Task: estimate the rev-vdW-DF2 result for Al3B3N5Sb (space group Cm).
Answer: average volume per atom 14.9 Å³ per atom

Q: What does hybrid DFT (HSE06) give for LiNbRhTl (space group No. 216)?
A: The ν (Hill average) is 0.327, the longitudinal wave speed c_L in a polycrystal is 4.675 km/s, the v_t (polycrystal) is 2.371 km/s and the θ_D from the mean sound velocity is 315.2 K.

Q: What does SevenNet-0 (machine-learned potential) give for AuCu2Sn3 (space group No. 194)?
A: The shear modulus (VRH average) is 16.01 GPa, the VRH Young's modulus is 44.90 GPa, the elastic stiffness c11 is 92.76 GPa, the elastic stiffness c12 is 73.95 GPa, the elastic stiffness c13 is 61.54 GPa and the elastic stiffness c33 is 110.2 GPa.

Task: estimate the HSEsol result for Zr5CdPb3 (space group No. 193) (ε_biax = +1% in the (0001) plane).
Answer: computed band gap E_g 0.00 eV

Q: What does DFT (PBEsol) give for Hg3SeTe2 (space group No. 5)?
A: The θ_D from the mean sound velocity is 138.1 K.

Q: What does WC give for Rb2Se5 (space group No. 12)?
A: The enthalpy of formation is -0.69 eV/atom.

Q: What does EAM (force field) give for CoAg4Cu5 (space group No. 156)?
A: The lowest zone-center optical phonon frequency (negative if imaginary) is 23.76 cm^-1.

Q: What does AM05 give for ZrNiAgSi2 (space group No. 119)?
A: The enthalpy of formation is -0.52 eV/atom.

Task: estimate the hybrid DFT (HSE06) result for TiRuSi (space group Pnma) (-1.5% biaxial strain in the (001) plane).
Answer: average volume per atom 14.1 Å³ per atom
In the lab, unstrained TiRuSi (Ima2) shows a volume of 14.16 Å³/atom (diffraction).

Q: What does DFT (r2SCAN) give for ZrNi2Al5 (space group I4/mmm)?
A: The average volume per atom is 14.4 Å³ per atom.

Q: What does HSE06+D3(BJ) give for C2H2BClF3N (space group No. 2) (under an applied pressure of 1 GPa)?
A: The average volume per atom is 11.9 Å³ per atom.
In the lab, C2H2BClF3N (P-1) at ambient pressure shows a volume of 12.98 Å³/atom (173 K, diffraction).

Task: estimate the DFT (PBEsol) result for RuNi5Cu2 (space group No. 187).
Answer: enthalpy of formation 0.14 eV/atom

Q: What does hybrid DFT (HSE06) give for Ti3Pt4Bi4 (space group I-42m) (-1% biaxial strain in the (100) plane)?
A: The c-axis length is 12.23 Å, the mass density is 11.90 g/cc, the mean distance to the closest neighbouring atom is 2.655 Å, the min. Pt–1NN distance is 2.588 Å, the maximum first-shell bond length around platinum is 2.767 Å and the lattice strain perpendicular to the (100) planes is 1.234 %.

Task: estimate the DFT (PBEsol) result for AgI3 (space group No. 166).
Answer: average volume per atom 37.6 Å³ per atom

Q: What does rVV10 give for C6H17BiN2O5 (space group No. 2)?
A: The bulk elastic modulus is 15 GPa.

Q: What does BLYP+D3 give for ordered Sr0.5Ca0.5Se2 (space group No. 125) (remark: doubtful: it includes the strain energy of another functional's geometry)?
A: The enthalpy of formation is -1.50 eV/atom.

Q: What does DFT (PBEsol) give for sodium yttrium oxide (space group No. 141)?
A: The mass density is 4.467 g/cc, the mean distance to the closest neighbouring atom is 2.275 Å, the lattice constant a is 4.577 Å, the c-axis length is 10.21 Å and the avg. NN distance at the Y site (6 neighbors) is 2.293 Å.

Q: What does SG4 give for TlNa2Bi (space group No. 59)?
A: The average volume per atom is 27.5 Å³ per atom.

Task: estimate the DFT (r2SCAN) result for Pd4SnSb (space group No. 99).
Answer: lowest zone-center optical phonon frequency (negative if imaginary) 52.80 cm^-1

Task: estimate the r²SCAN+SOC result for IrRh6In (space group No. 123) (+3% [001] uniaxial strain, lateral dimensions fixed).
Answer: density of states within about 0.2 eV of the Fermi energy 0.907 states/eV per atom, strain energy 13.86 meV per atom and uniaxial stress (tension positive) 9.726 GPa

Task: estimate the hybrid DFT (HSE06) result for Cs5AuO2Te (space group No. 123).
Answer: enthalpy of formation -1.06 eV/atom

Q: What does MACE-MPA-0 (machine-learned potential) give for YPtPdIn (space group P63mc)?
A: The bulk elastic modulus is 103 GPa.

Q: What does r²SCAN+rVV10 give for YGaI2Cl2 (space group No. 2) (ε_biax = -2% in the (001) plane) (remark: doubtful)?
A: The CBM effective mass is 1.22 m_0.

Task: estimate the TASK result for ordered K0.25Rb0.75LiTe (space group No. 42).
Answer: computed band gap E_g 4.85 eV